DFT results

Formula & Space group & System & Method & Remark & Result & lab value \\
\hline
AlV2Sr3O9 & Cm, monoclinic & - & PBE+U & - & ΔHf -3.04 eV atom⁻¹ & - \\
LiPTeO6 & Imma, orthorhombic & - & MACE-MPA-0 (machine-learned potential) & - & ΔHf -1.59 eV atom⁻¹ & - \\
Ag3Ir3Mo2W4 & Pm, monoclinic & - & rSCAN & - & density of states N(E) averaged over approximately EF ± 0.4 eV 0.617 states/eV per atom & - \\
InSe & I4/mcm, tetragonal & - & PET-OMAD-S (machine-learned potential) & - & lowest ω_opt(Γ) (< 0 if imaginary) -30.92 cm⁻¹ & - \\
TiSiC2 & P3m1, trigonal & -1.6% uniaxial strain along [1-100] & PBE & - & calculated energy gap 0.88 eV & - \\
BVCGe & R3m, rhombohedral & - & PBE+D3(BJ) & - & ΔHf 0.13 eV atom⁻¹ & - \\
HfZr4O10 & R-3m, rhombohedral & +2% biaxial strain in the (0001) plane & PBEsol & - & calculated energy gap 3.33 eV & - \\
VCoSr2O6 & P4/mmm, tetragonal & - & PBEsol & - & density of states N(E) averaged over approximately EF ± 0.2 eV 0.401 states/eV per atom; spin polarization ratio near the Fermi energy -56.58 %; largest single-site spin moment (m_max) 1.588 μ_B & - \\
YCuOS & Pmm2 & +2.4% biaxial strain in the (001) plane, other dimensions held & PBEsol & - & mean NN distance 2.200 Å; minimum first-shell distance around S 2.377 Å; first-shell S bond distance (max.) 2.377 Å & - \\
ScAsSe2Te & R3m, rhombohedral & - & B3LYP & - & calculated energy gap 1.00 eV & - \\
ReMo3S8 & P-6m2, hexagonal & - & GFN1-xTB (tight binding) & doubtful: it relaxed to a cell whose proportions differ from the given one's by over 8% & density of states N(E) averaged over approximately EF ± 0.4 eV 0.207 states/eV per atom & - \\
TaTiCSi & P4/mmm, tetragonal & - & MACE-MPA-0 (machine-learned potential) & - & arithmetic mean of the Voigt and Reuss shear moduli 98.88 GPa; Hill-averaged Young's modulus 249.4 GPa; elastic modulus C11 270.8 GPa; elastic modulus C12 155.7 GPa; elastic modulus C13 58.05 GPa; elastic modulus C33 493.2 GPa & - \\
rutile SnO2 & - & +3.6% shear strain between [100] and [001] & HSE06@PBE & - & calculated smallest direct gap 2.709 eV & unstrained SnO2 (P42/mnm): band gap = 3.5 eV (approximate) \\
SnSi2Ge3 & Imm2, orthorhombic & +1.2% biaxial strain in the (001) plane & PBEsol & - & E(ε) − E(0) 2.420 meV/atom; mean in-plane normal stress in the tension-positive convention 1.438 GPa & - \\
Co2CuAg & P3m1 & - & EAM (force field) & - & lowest ω_opt(Γ) (< 0 if imaginary) 60.80 cm⁻¹ & - \\
Cd4SbB3O10 & Cm, monoclinic & -2% biaxial strain in the (010) plane & LDA & - & harmonic average of the effective mass of holes over crystal directions 2.666 m_e & - \\
Sb2S3 & C2/m & -1.5% uniaxial strain along [100] & PBE+D3(BJ) & doubtful & harmonic average of the effective mass of holes over crystal directions 0.376 m_e & - \\
WIn2O6 & P4_2/mnm, tetragonal & +1% biaxial strain in the (001) plane & PET-MAD-S 1.6 (machine-learned potential) & - & E(ε) − E(0) 2.391 meV/atom; mean in-plane normal stress in the tension-positive convention 3.059 GPa & - \\
NbZnLaSrO6 & F-43m, cubic & - & MACE-MPA-0+D3(BJ) (machine-learned potential) & - & lowest ω_opt(Γ) (< 0 if imaginary) -241.4 cm⁻¹ & - \\
WTiTe4 & P-6m2, hexagonal & - & rev-vdW-DF2 & - & ΔHf -0.30 eV atom⁻¹ & - \\
half-Heusler NiYbSb & - & - & PBEsol & - & atomic volume 20.5 Å^3/atom & volume = 20.23 Å³/atom (diffraction) \\
cubic RuSrO3 & - & - & PBE & doubtful & atomic volume 12.6 Å^3/atom & RuSrO3 (Pnma): volume = 12.08 Å³/atom (diffraction) \\
Nb2TaC3 & R32, rhombohedral & +3% uniaxial strain along [0001], other dimensions held & PBEsol & - & mean NN distance 2.280 Å; minimum first-shell distance around Nb 2.280 Å; first-shell Nb bond distance (max.) 2.292 Å & - \\
AlScLa2O6 & P4/mmm, tetragonal & - & PBE & - & theoretical density 6.044 g/cm^3; mean NN distance 2.087 Å; unit-cell parameter a 5.541 Å; lattice parameter c 3.989 Å; mean Sc-site bond distance (CN = 6) 2.031 Å & - \\